{"formula": "triclinic nickel(II) metavanadate", "xc": "r2SCAN+U+rVV10", "volume [Å³/atom]": 10.7, "measured": "volume = 10.88 Å³/atom (diffraction)"}
{"formula": "Ti2SnSi3", "sg": "Pmmn", "xc": "r2SCAN", "volume [Å³/atom]": 16.1}
{"formula": "tetragonal silver aluminum ditelluride", "sg": "I-42d, no. 122", "xc": "HSEsol", "volume [Å³/atom]": 29.8, "measured": "volume = 29.31 Å³/atom (diffraction)"}
{"formula": "tetragonal Ge3Pt7Sr2Zr", "sg": "I-4m2, no. 119", "xc": "r2SCAN", "volume [Å³/atom]": 19.1}
{"formula": "defect chalcopyrite Al2CdTe4", "xc": "r2SCAN+rVV10", "volume [Å³/atom]": 32.3}
{"formula": "rhombohedral Bi2MgO6Sn", "sg": "R3, no. 146", "xc": "r2SCANh", "volume [Å³/atom]": 13.3}
{"formula": "Al2Se2S", "sg": "Imm2", "xc": "r2SCAN", "volume [Å³/atom]": 24.4}
{"formula": "hexagonal BCo4Nd", "sg": "P6/mmm, no. 191", "xc": "r2SCAN", "volume [Å³/atom]": 12.8, "measured": "volume = 12.84 Å³/atom (diffraction)"}
{"formula": "Nb2O2(Se2O5)(SeO3)2", "sg": "Pc", "xc": "r2SCAN+rVV10", "volume [Å³/atom]": 14.1}
{"formula": "Fe5Co2", "sg": "R-3m", "xc": "OFR2", "volume [Å³/atom]": 11.2}
{"formula": "monoclinic Co3Pt7", "sg": "C2/m, no. 12", "xc": "r2SCAN", "volume [Å³/atom]": 14.2}
{"formula": "CuPt-ordered GaAs0.5P0.5", "xc": "r2SCAN", "volume [Å³/atom]": 21.5}
{"formula": "tetragonal hexalithium disilicate", "sg": "P-42_1m, no. 113", "xc": "r2SCAN+rVV10", "volume [Å³/atom]": 9.4, "measured": "volume = 9.68 Å³/atom (diffraction)"}
{"formula": "orthorhombic AlDy2Ge", "sg": "Amm2, no. 38", "xc": "r2SCAN", "volume [Å³/atom]": 23.5}
{"formula": "orthorhombic AlNi3Y4", "sg": "Pmm2, no. 25", "xc": "r2SCAN", "volume [Å³/atom]": 21.2}
{"formula": "tetragonal AsAu2CuSe4", "sg": "I-4, no. 82", "xc": "r2SCAN+rVV10", "volume [Å³/atom]": 23.7}